{"formula": "Li4GeS2O2", "sg": "Cmcm, #63", "xc": "PBE", "mean S–neighbor distance (5 nearest neighbors) [angstrom]": 2.386}
{"formula": "PbSrTi2O6", "sg": "P4mm, #99", "case": "Na at the Sr position (Na_{Sr}), 1 of 4 replaced", "xc": "PBE", "remark": "doubtful", "net μ_spin per cell [μB]": 0.483, "highest spin moment of any atom [μB]": 0.058}
{"formula": "m-ZrO2", "case": "(010)-oriented surface, t_film = 7.8 Å", "lab value": "ZrO2 (monoclinic, P21/c): mean surface energy 2.9 J/m² (surface enthalpy, hydrated surface, averaged over facets, calorimetry on nanoparticles)", "xc": "PET-MAD-S 1.6 (machine-learned potential)", "surface energy [J m⁻²]": 2.6}
{"formula": "NaPb", "sg": "P4/mmm, #123", "case": "(110)-oriented surface, t_film = 4.8 Å", "xc": "PBE+SOC", "calculated band gap [eV]": 0.0}
{"formula": "TiSiC2", "sg": "P3m1, #156", "case": "(11-20)-oriented surface, t_film = 8.0 Å", "xc": "PET-OMat-S (machine-learned potential)", "surface energy [J m⁻²]": 1.9}
{"formula": "MoCrC2", "sg": "P-3m1, #164", "case": "neutral missing Mo atom (v_{Mo}), 36-atom supercell, elemental reference states", "xc": "r2SCAN", "remark": "doubtful: it includes the strain energy of another functional's geometry", "energy of formation [eV]": 4.9}
{"formula": "Mg4GaBi", "sg": "R-3m, #166", "case": "Ag at the Mg position (Ag_{Mg}) (10-fold site), 1 of 16 replaced", "xc": "r2SCAN", "remark": "doubtful: it includes the strain energy of another functional's geometry", "ΔE_sub [eV]": 0.2}
{"formula": "WMoS3Se", "sg": "P3m1, #156", "case": "Nb at the W position (Nb_{W}), 1 of 4 replaced", "xc": "r2SCAN+rVV10", "remark": "doubtful: it includes the strain energy of another functional's geometry", "ΔE_sub [eV]": -0.9}
{"formula": "Ga4AlP5", "sg": "I-4m2, #119", "case": "(100)-oriented surface, t_film = 5.8 Å", "xc": "PBE", "mean nearest-neighbour (NN) spacing [angstrom]": 2.360, "slab thickness between the outermost nuclei [angstrom]": 4.320, "shortest interatomic distance d_min [angstrom]": 2.332}
{"formula": "2H-TaS2", "case": "freestanding sheet, 1-layer", "xc": "PBE", "density of states within about 0.2 eV of the Fermi energy [states/eV per atom]": 0.739}
{"formula": "CoNi2Si6", "sg": "P-3m1", "case": "As substituting for Si (next to 3 Co, 1 Ni and 6 Si), 1 in 24", "xc": "PET-OMat-S (machine-learned potential)", "ΔE_sub [eV]": 0.9}
{"formula": "BeS2", "sg": "Cccm, #66", "case": "Lu at the Be position (Lu_{Be}), 12.5% Lu doping, +4.5% biaxial strain in the (001) plane", "xc": "PBEsol", "remark": "doubtful", "net μ_spin per cell [μB]": 0.333, "highest spin moment of any atom [μB]": 0.025}
{"formula": "1T-HfSe2", "case": "freestanding sheet, thickness of 2 layers", "lab value": "bulk HfSe2 (P-3m1): band gap 1.1 eV", "xc": "LDA", "calculated band gap [eV]": 0.2}
{"formula": "ScAu2", "sg": "I4/mmm, #139", "lab value": "a = 3.508, c = 8.725 Å (MoSi2 type)", "xc": "PBEsol", "a [angstrom]": 3.504, "lattice parameter c [angstrom]": 8.688}
{"formula": "rocksalt AgCl", "sg": "Fm-3m, #225", "case": "(001)-oriented surface, t_film = 16.9 Å", "lab value": "bulk AgCl (Fm-3m): smallest direct gap 5.15 eV", "xc": "HSE06@PBE", "calculated Eg (direct) [eV]": 3.780}
{"formula": "cubic Na3Bi", "case": "neutral missing Na atom (v_{Na}) (next to 4 Bi and 4 Na), 32-atom supercell", "xc": "r2SCAN", "mean outward relaxation of the nearest neighbours around the defect [angstrom]": -0.491, "maximum host-atom displacement [angstrom]": 1.028}
{"formula": "MgZnO2", "sg": "P4/mmm", "case": "(110) surface, 8.4 Å film", "lab value": "Mg0.5Zn0.5O (alloy): band gap 4.5 eV (film, metastable solid solution)", "xc": "PBE", "calculated band gap [eV]": 1.4}
{"formula": "In4Te2SeS", "sg": "Cm, #8", "case": "freestanding sheet, 1-layer", "xc": "HSE06", "calculated Eg (direct) [eV]": 1.729}
{"formula": "Ga2AlAs3", "sg": "P3m1", "xc": "CHGNet 0.3.0 (machine-learned potential)", "volume [A^3/atom]": 24}
{"formula": "MoTe2", "case": "freestanding sheet", "xc": "r2SCAN", "electron affinity χ [eV]": 3.7}
{"formula": "TiGeSi", "sg": "F222", "case": "(110) surface, 8.5 Å film", "xc": "PBEsol", "workfunction [eV]": 4.1}
{"formula": "Cu2HfZr3", "sg": "Cm, #8", "xc": "r2SCAN", "remark": "doubtful: it includes the strain energy of another functional's geometry", "formation energy referenced to the C2/m phases of CuZr2 and CuHf2 [meV/atom]": 3.955}
{"formula": "In2AlNAs2", "sg": "Imm2, #44", "case": "(100)-oriented surface, t_film = 5.8 Å", "xc": "r2SCAN", "calculated Eg (direct) [eV]": 0.308}
{"formula": "rutile SnO2", "sg": "P42/mnm, #136", "case": "(100)-oriented surface, t_film = 7.2 Å", "lab value": "SnO2 (P42/mnm): electron affinity 4.9 eV", "xc": "PBE+D3(BJ)", "electron affinity χ [eV]": 6.2}
{"formula": "CoB", "sg": "Pnma, #62", "xc": "revPBE", "remark": "doubtful", "density of states within about 0.2 eV of the Fermi energy [states/eV per atom]": 0.172}
{"formula": "MnSe2O6", "sg": "P21/c", "case": "Sb substituting for Se, 12.5% Sb", "xc": "HSE06", "calculated largest eigenvalue gap in the neighborhood of the Fermi level [eV]": 1.789, "calculated E_LUMO − E_HOMO [eV]": 1.789, "net μ_spin per cell [μB]": 11, "highest spin moment of any atom [μB]": 2.968}
{"formula": "Sr3Fe2O5Cl2", "sg": "I4/mmm", "case": "Te substituting for Cl, 25% Te", "xc": "r2SCAN", "remark": "not the ground state", "density of states within about 0.4 eV of the Fermi energy [states/eV per atom]": 0.253, "spin polarization near the Fermi level [%]": -5.51, "net μ_spin per cell [μB]": 17.96, "highest spin moment of any atom [μB]": 3.489}
{"formula": "Li2Al2Se3S", "sg": "Pm, #6", "xc": "PBE", "hole effective mass mh* harmonically averaged over directions [mₑ]": 0.774, "isotropic shear modulus μ (Hill approximation) [GPa]": 15.69, "Young's modulus E in the Hill approximation [GPa]": 40.40, "Γ-point frequency of the computational cell's topmost phonon branch [cm-1]": 528.7, "formation energy referenced to the R3m phases of LiAlS2 and LiAlSe2 [meV/atom]": -17.88}
{"formula": "RhCo", "sg": "R-3m", "case": "(10-10) surface, 4.6 Å film", "xc": "PBEsol", "net spin moment [μ_B/atom]": 1.4}
{"formula": "1T-SnSe2", "sg": "P-3m1", "case": "sheet, 1 layer", "lab value": "bulk SnSe2 (CdI2 type, P-3m1): smallest direct gap 1.62 eV (single crystal, 300 K, forbidden direct transitions, optical absorption edge)", "xc": "LDA", "calculated Eg (direct) [eV]": 0.995}
{"formula": "BiTe", "sg": "P-3m1", "case": "Pb substituting for Bi (site 1 of 3), 1 in 18", "xc": "r2SCAN+D3(BJ)", "calculated largest eigenvalue gap in the neighborhood of the Fermi level [eV]": 0.245, "calculated E_LUMO − E_HOMO [eV]": 0.000}
{"formula": "SiGe", "sg": "I-4m2, #119", "case": "neutral missing Ge atom (v_{Ge}) (next to 4 Si), 30-atom supercell", "xc": "GFN1-xTB (tight binding)", "calculated E_LUMO − E_HOMO [eV]": 0.000}